Calculated properties

According to r²SCAN, Hg4B6O13 in I-43m, cubic has a ρ of 7.26 g/cm³ and a cohesive energy E_c of 5.07 eV atom⁻¹.
At the r²SCAN level, the (001) surface of orthorhombic lanthanum lutetium oxide shows a surface energy per unit area of 1.30 J/m^2.
According to r²SCAN, Ti3Co2 in P4/mmm, tetragonal has an E_f of -0.31 eV atom⁻¹.
In the lab, In2S (phase not stated) shows a density of 5.9 g/cm³. At the r²SCAN level, In2S in P63/mmc shows a ρ of 5.58 g/cm³, a decomposition energy ΔE_d (compound minus competing phases) of 121 meV atom⁻¹, a cohesive energy E_c of 2.93 eV atom⁻¹ and a density of states at the Fermi energy of 0.32 per eV per atom.
According to r²SCAN, the (001) surface of CaNbO3 in Pnma, orthorhombic has a WF of 2.81 eV.
At the r²SCAN level, MnFe5Si4 in C2/m shows a compression modulus of 250 GPa.
According to r2SCAN+rVV10, Li3B8N8 in C2/m, monoclinic has an atomic volume of 9.1 Å3/atom.
According to r2SCAN+rVV10, NaSc36As32Te8 in P3m1, trigonal has a mean specific surface energy of the Wulff polyhedron of 0.42 J/m^2, a dominant facet family's share of the equilibrium crystal shape (ECS) area of 66 %, a flatness of the equilibrium crystal shape of 4.29, an elongation of the Wulff shape of 1, a Wadell sphericity of the Wulff polyhedron of 0.62 and a formation energy E_f of 5 nm NPs of -1.415 eV atom⁻¹.
According to r2SCAN+U, Sr5Ni8Co10O36 in P-1, triclinic has a magnetic moment per atom of 0.00 μ_B/atom.
According to r²SCAN, K2LiYH6 in Fm-3m, cubic has an atomic volume of 15.6 Å3/atom.
According to r2SCAN, against HSE06's band edges, interstitial H in wurtzite InN in P63mc has a formation energy of interstitial H⁺ with the Fermi level at the valence band maximum of -0.11 eV.
At the r2SCAN with spin-orbit coupling level, Mg27Te16Se7S4 in F-43m shows a spin splitting at the top of the valence band with the r2SCAN meta-GGA of 0.000 meV, a r²SCAN spin-splitting energy ΔE at the CBM of 0.000 meV, a linear-in-k spin-splitting parameter of the conduction band edge from r²SCAN of 0.00 eV Å, a relative weight of the Rashba component in the r2SCAN conduction-band-edge spin texture of 0.00 % and a valence-band-edge valley splitting calculated with r²SCAN of 0.000 meV.
According to r2SCAN with spin-orbit coupling, HgZnSi2As4 in I-4, tetragonal has a spin-orbit split-off energy Δ_SO (r2SCAN) of 0.329 eV, a spin splitting at the top of the valence band with the r2SCAN meta-GGA of 0.000 meV, a linear-in-k spin-splitting parameter of the valence band edge from r²SCAN of 0.22 eV Å, a Rashba contribution to the spin texture at the valence band edge (r2SCAN) of 0.00 % and a proportion of spin along one axis at the top of the valence band (r2SCAN meta-GGA) of 50 %.
According to r²SCAN, Sr5CdIr4O18 in C2 has a maximum local moment m_max of 0.94 Bohr magnetons, a volume magnetization μ_0M of 0.00 T and a FM stabilisation energy against the most favourable competing order of -120 meV per magnetic atom.
At the r2SCAN+rVV10 level, Cs3TaS4 in Pnma, orthorhombic shows a compression modulus of 19 GPa.
At the HSE06 level, Zn15Pb2Ge15As32 in P-4 (no spin) shows an atomic volume of 23.6 Å3/atom.
According to r²SCAN, Mg3Ni5Pt in P6322, hexagonal has a shear modulus of 60 GPa and an E of 159 GPa.
At the HSE06 level, HfZr3O8 in P1, triclinic shows a computed minimum direct band gap of 5.74 eV and a computed electronic band gap E_g with SOC included of 5.53 eV.
According to RPBE, Cs2PtGe2 in P-1, triclinic (compare: mixture) has a volume V from the Hammer–Hansen–Nørskov functional (RPBE) of 43.55 Å3/atom and a RPBE formation energy of -0.265 eV atom⁻¹.
According to r2SCAN+rVV10, Zn3TeS2 in Cc, monoclinic has a compression modulus of 69 GPa.
According to r2SCAN+rVV10, Hg5(SO4)S4 in P1 has a magnetic moment per atom of 0.00 μ_B/atom.
At the r²SCAN level, Li3Zn2Be2Al3S10 in Pna21 shows a magnetic moment per atom of 0.00 μ_B/atom.
According to r²SCAN, LaRu2SnN in Cmcm, orthorhombic has a compression modulus of 143 GPa.
In experiments on FeP4 (C2221), the volume is 14.13 Å³/atom (diffraction). According to r²SCAN, alpha-FeP4 in P21/c has an atomic volume of 14.4 Å3/atom.